compound; symmetry; case; theory; mean atomic volume [Å³/atom]; experiment
shandite Ni₃S₂Sn₂; -; under 5 GPa pressure; rev-vdW-DF2; 16.1; Ni3S2Sn2 (R-3m) at ambient pressure: volume = 16.25 Å³/atom (diffraction)
CdS₂Zn; P3m1; -; PET-OMAD-S (machine-learned potential); 21.9; -